* V7Ag (Im-3m): r2SCAN volume 13.7 Å3/atom
* Cu2CdGeS2Te2 (#40), biaxial ε∥ = +0.8%, (100) plane: r2SCAN DOS near EF (about ±0.4 eV) 0.115 states/eV per atom, strain energy 1.039 meV atom⁻¹, average in-plane normal stress (+ tensile, − compressive) 0.910 GPa
* Ir4Pt6Ni2CuAu3 (#1): r2SCAN unit-cell edge length a 4.734 Å, unit-cell edge length b 5.490 Å, c-axis length 9.953 Å, crystal density 19.19 g/cm^3, mean nearest-neighbor separation 2.640 Å, shortest Pt nearest-neighbour distance 2.626 Å
* Ta5WCo6 (Immm): r2SCAN (remark: doubtful: a missing or small moment may come from starting with too little spin, or none) bulk modulus K 248 GPa
* In3AlP2Bi2 (#1): SevenNet-0 (machine-learned potential) heat of formation -0.08 eV/atom
* Mn2CoPd9 (#123): PET-OMat-S (machine-learned potential) VRH shear modulus G 55.10 GPa, Hill Young's modulus EH 146.8 GPa, C11 185.1 GPa, C12 127.0 GPa, C13 124.7 GPa, C33 183.9 GPa
* CrV2MoO6 (#146), biaxial ε∥ = -0.8%, (0001) plane: r2SCAN (remark: doubtful) magnetic moment 0.12 μ_B/atom
* monoclinic fergusonite LuNbO4, +1% uniaxial strain parallel to [010]: HSE06 calculated minimum direct band gap 5.416 eV, harmonic mean of the directional hole effective masses 1.689 mₑ, strain energy 0.747 meV atom⁻¹, σ_uniaxial (tensile > 0) 1.988 GPa
* Zr2TiCo2Si3 (Cmc21), -1% biaxial strain in the (001) plane: HISS volume 14.3 Å3/atom
* C4N5S3 (#2): r2SCAN+D3(BJ) volume 13.5 Å3/atom; vs experiment: volume 13.91 Å³/atom (293 K, diffraction)
* Sr4Cd5La (#123): PBEsol lowest zone-center optical phonon frequency (negative if imaginary) 33.20 cm-1
* PbZnTe2 (#156): LDA effective mass of electrons 0.45 mₑ